Simulation summary

At the DFT-HSE06 level, BeGaAlSe4 (space group I-4, no. 82) (-1.6% (001) biaxial strain) shows a volume per atom of 22.1 A^3/atom.
At the DFT-PBEsol level, Ti3N (space group R-3c, no. 167) shows a density of electronic states g(E) within roughly 0.2 eV on either side of the Fermi level of 0.788 states/eV per atom, a G_VRH of 85.56 GPa, a Hill-averaged Young's modulus of 219.3 GPa, a C11 of 281.4 GPa, a C12 of 104.4 GPa and a C13 of 110.7 GPa.
According to rVV10, indium(III) arsenide (space group P4/nmm, no. 129) (remark: without LO-TO splitting) has a maximum zone-center phonon frequency (no LO-TO splitting) of 171 cm^-1. Experimentally, InAs (zinc blende, F-43m) has a highest zone-centre phonon of 218.7 cm⁻¹ (300 K, micro-Raman backscattering).
According to DFT-PBEsol, PtNi (space group R-3m, no. 166) (-0.5% (11-20) biaxial strain) has a volume per atom of 12.9 A^3/atom.
According to DFT-r2SCAN, Cs2Rb2MgCd3P4 (space group Fmm2, no. 42) has a density of 4.438 g cm⁻³, an average nearest-neighbor distance of 2.965 Å, a length of lattice vector a of 9.047 Å, a cell parameter along the b axis of 9.047 Å, a length of lattice vector c of 16.86 Å and an average distance d_avg from Mg to the 4 nearest atoms of 2.672 Å.
At the DFT-r2SCAN level, Mg4IrCu (space group I422, no. 97) shows a volume per atom of 18.0 A^3/atom.
At the DFT (LDA) level, Rb7LiO4 (space group P-43m) (remark: doubtful: it includes the strain energy of another functional's geometry) shows a mixing enthalpy with respect to Fm-3m Li2O and Fm-3m Rb2O of 140.8 meV atom⁻¹.
At the PET-MAD-S 1.6 (machine-learned potential) level, BaMgAg2Al (space group I-4m2, no. 119) shows a bulk modulus K of 47 GPa.
At the HSE06+D3(BJ) level, aluminum monotelluride (space group R-3m, no. 166) (relaxed from C2/m) shows a calculated Eg (direct) of 2.254 eV.
According to DFT-r2SCAN, orthorhombic palladium monosilicide (-2.4% (100) biaxial strain) has a lowest ω_opt(Γ) (< 0 if imaginary) of 90.42 cm^-1.
At the DFT-PBEsol level, Ba4SiGeS4Se4 (space group Pm, no. 6) (ε = +1.5% along [010], all other strain components zero) shows a lowest ω_opt(Γ) (< 0 if imaginary) of 47.37 cm^-1, a direction-averaged optical dielectric constant of 5.567 and a directionally averaged long-wavelength refractive index of 2.359.
According to MACE-MPA-0 (machine-learned potential), SrInAgSe3 (space group Cmcm, no. 63) (constrained to the SrYAgSe3 lattice) (remark: without LO-TO splitting) has a maximum zone-center phonon frequency (no LO-TO splitting) of 164 cm^-1.
At the SG4 level, bcc tellurium hexafluoride (space group Im-3m, no. 229) shows a calculated bandgap energy of 5.08 eV.
According to PET-OMat-S (machine-learned potential), MgSc2SiO6 (space group R-3) has a lowest ω_opt(Γ) (< 0 if imaginary) of 209.1 cm^-1, a mean κ_lat (T = 300 K) of 9.356 W m-1 K-1, a lattice thermal conductivity perpendicular to the c axis at 300 K of 9.667 W m-1 K-1, a lattice thermal conductivity parallel to c (300 K) of 8.735 W m-1 K-1 and an isotropic average of the lattice thermal conductivity tensor at 300 K in the absence of isotopic disorder of 9.395 W m-1 K-1.
According to DFT-PBEsol, Pt3SiGe4 (space group R3m, no. 160) has an E_form of -0.07 eV atom⁻¹.
At the DD-r²SCANH level, LaAuO2 (space group R-3m) shows a calculated bandgap energy of 4.39 eV.
According to DFT-r2SCAN, Pb3HgSe3Te (space group R3m, no. 160) has a reciprocal of the direction-averaged inverse hole effective mass of 0.679 m_e.
At the SevenNet-l3i5 (machine-learned potential) level, Lu2AsO2 (space group I4/mmm) (remark: without LO-TO splitting) shows a maximum zone-center phonon frequency (no LO-TO splitting) of 580 cm^-1.
At the GFN1-xTB (tight binding) level, fcc iridium (space group Fm-3m, no. 225) shows a volume per atom of 15.3 A^3/atom. When it is measured, the volume is 14.15 Å³/atom (diffraction).
At the DFT (LDA) level, La4N3 (space group I4/mmm, no. 139) shows an E_form of -1.36 eV atom⁻¹.
According to AM05, TiPtAuCu (space group I-4m2) has a volume per atom of 14.4 A^3/atom.
According to r²SCAN+SOC, ordered PtI1.25Br0.75 (space group P1, no. 1) (remark: doubtful: it includes the strain energy of another functional's geometry) has a mixing enthalpy with respect to P21/c PtI2 and P21/c PtBr2 of 6.146 meV atom⁻¹.
At the DFT-PBEsol level, Fr3HBr2 (space group P-3m1, no. 164) shows a direction-averaged optical dielectric constant of 2.986, a directionally averaged long-wavelength refractive index of 1.728 and a birefringence (ne − no) of 0.010.
At the WC level, IrAsO4 (space group I41md) shows a magnetic moment of 0.00 Bohr magnetons per atom.
According to SG4, CuTi2Sb3 (space group P-4m2, no. 115) has a calculated bandgap energy of 0.00 eV.
At the r²SCAN+rVV10 level, Ca10CuAg (space group I4/mmm, no. 139) (-2.4% (110) biaxial strain) shows a volume per atom of 34.4 A^3/atom.
At the vdW-DF-cx level, ordered InP0.2Sb0.8 (space group I-4, no. 82) shows a calculated bandgap energy of 0.00 eV.
According to PET-OMat-S (machine-learned potential), L12 TiPt3 has a volume per atom of 15.3 A^3/atom. In the lab, it shows a volume of 14.80 Å³/atom (diffraction).
According to DFT-r2SCAN, YLiO2 (space group R-3m, no. 166) has an E_form of -3.12 eV atom⁻¹.
At the SevenNet-l3i5 (machine-learned potential) level, ZrNbF6 (space group Fm-3m, no. 225) (remark: without LO-TO splitting) shows a maximum zone-center phonon frequency (no LO-TO splitting) of 512 cm^-1.
At the DFT-PBEsol level, Zr4CN3 (space group R-3m, no. 166) (at 9 GPa) shows a volume per atom of 11.7 A^3/atom.
At the rMS-RPBEl level, BaCuZnGa2 (space group I-4m2, no. 119) shows a density of electronic states g(E) within roughly 0.2 eV on either side of the Fermi level of 0.625 states/eV per atom.